compound & space group & system & experimental value & method & remark & result \\
\hline
Fe5Ni3 & P4/mmm & - & - & r²SCAN & - & mass density 8.27 g/cm3; signed distance to the hull of all other phases (positive above) 34 meV per atom; energy of cohesion 4.71 eV atom⁻¹; total density of states (TDOS) at E_F 0.66 per eV per atom \\
LiLa(CO3)2 & C2/c & - & - & r²SCAN & - & formation energy -2.3 eV atom⁻¹ \\
BaSr3Sb2O & I4mm & (001) surface & - & r2SCAN+rVV10 & - & γ_surf 0.5 J m-2 \\
AgCu8Mg16In7Se32 & P1 & - & - & r2SCAN+rVV10 & - & average volume per atom 25 Å³ per atom \\
Ni7PdSi8 & P-1 & dilute limit of W doping & - & r²SCAN & - & solution enthalpy ΔH_sol of tungsten 0.73 eV; tungsten solution energy E_sol at saturation 1.46 eV; change in supercell volume due to one W atom 2.2 Å³ \\
Sc3V2Si3 & P6_3/mcm & compare: elements & - & GGA-PBEsol & - & V_PBEsol 15.88 Å³ per atom; E_f (PBEsol) -0.738 eV atom⁻¹; largest atomic magnetic moment calculated with the PBEsol functional 0.00 μB \\
SmAuAs2 & Pnma & interstitial H atom (H_i) & - & r²SCAN & 4f moments left out & binding energy (BE) of one additional H atom -0.67 eV; relaxation volume of one H interstitial 11.6 Å³; ΔM_tot of the cell on adding one H atom 0.00 μB \\
L12 ZrAl3 & Pm-3m & (221) surface & - & r2SCAN+rVV10 & - & γ_surf 1.6 J m-2 \\
Bi4As2Se3 & P-3m1 & - & - & rev-vdW-DF2 & - & formation energy -0.2 eV atom⁻¹ \\
GdYPt & Pnma & - & - & r²SCAN & - & largest atomic magnetic moment 7.16 μB; saturation magnetisation μ_0M_s 0.00 T; spin polarization ratio at the Fermi energy (absolute value) 0.00 %; ferromagnetic stabilization energy relative to the lowest competing magnetic order -11 meV per magnetic atom \\
Hf4ON(100) surface & P2/m & - & - & r2SCAN+rVV10 & - & γ_surf 2.2 J m-2 \\
Au(111) surface & - & - & work function 5.5 eV ((111) face, two-photon photoemission) & r2SCAN+rVV10 & - & electron work function 5.3 eV \\
Y12Cu5Sb & Immm & - & - & r²SCAN & - & average volume per atom 26 Å³ per atom \\
PbFeGe3O7(OH)2·H2O & P21/m & - & - & r2SCAN+U & - & calculated band gap E_g 2.7 eV \\
ZrCuSn & Pnma & - & - & r2SCAN+rVV10 & - & compression modulus 126 GPa \\
Ca2Pt7InAs3 & I-4m2 & (105) surface & - & r²SCAN & - & γ_surf 1.1 J m-2 \\
Hg2Cd3SeS4 & I-4m2 & Bi on S's site & - & the study of a defect (r2SCAN+rVV10, along one configuration coordinate) & - & full width at half-maximum (FWHM) of the defect-related PL band at 300 K 0.29 eV; defect Huang-Rhys factor S 19.1 \\
FeGa & P6/mmm & (20-21) surface & - & r²SCAN & - & electron work function 4.3 eV \\
SmMnB4 & Pbam & interstitial H atom (H_i) & - & r²SCAN & 4f moments left out & binding energy (BE) of one additional H atom -0.80 eV; relaxation volume of one H interstitial 2.9 Å³; ΔM_tot of the cell on adding one H atom 0.04 μB \\
NaAlMo2O8(001) surface & C2/c & - & - & r2SCAN+rVV10 & - & semi-local DFT electron affinity (EA) 2.87 eV; IE (semilocal DFT) 7.11 eV \\
BiGa3Te2(110) surface & I4/mmm & - & - & RPBE & - & electron work function 4.4 eV \\
CuCdIn4(101) surface & P4/mcc & - & - & r²SCAN & perhaps lowered by a distortion & γ_surf 0.5 J m-2 \\
SrAg2GeSe4 & I222 & - & - & r2SCAN+rVV10 & - & average volume per atom 25 Å³ per atom \\
Mg2Ir5AlB2 & P4/mbm & - & - & r²SCAN & - & magnetization M 0.0 Bohr magnetons per atom \\